Computed values

formula & space group & case & method & total magnetic moment per atom [μB per atom] & experimental value \\
\hline
FeCoPdNi & Pmmm, No. 47 & -3% uniaxial strain parallel to [100] & PBE+D2 & 1.39 & unstrained Fe0.25Co0.25Ni0.25Pd0.25 (alloy, Fm-3m): saturation moment per atom 1.458 μB (50 K, isothermal magnetization curve) \\
SbFeO$_{2}$F$_{2}$ & C2/c, No. 15 & - & DFT (PBEsol) & 0.00 & - \\
Fe$_{3}$Co$_{2}$Pd & P4/mmm, No. 123 & in the Fe$_{3}$Co$_{2}$Ni lattice & PW91 & 1.98 & - \\
B2 NiMn & Pm-3m & - & DFT (PBE) & 2.21 & - \\
RuCo2Al & Fm-3m & - & r2SCAN meta-GGA & 1.19 & - \\
CoCu$_{2}$Al & P3m1, No. 156 & at 10 GPa & DFT (PBEsol) & 0.16 & - \\
Ba$_{4}$AgV$_{3}$O$_{12}$ & Im$\bar{3}$m, No. 229 & - & PBE+U & 0.00 & - \\
Ba$_{3}$FeVO$_{7}$ & I4mm, No. 107 & - & PBE+U & 0.00 & - \\
NaCrO2 & C2/m & - & PBEsol+U & 0.00 & - \\
HfTi$_{2}$NbO$_{8}$ & Imm2, No. 44 & - & WC & 0.06 & - \\
FeAl2F9 & P-3m1 & - & PBE+U & 0.00 & - \\
B2 CoTi & Pm-3m & - & revPBE & 0.43 & - \\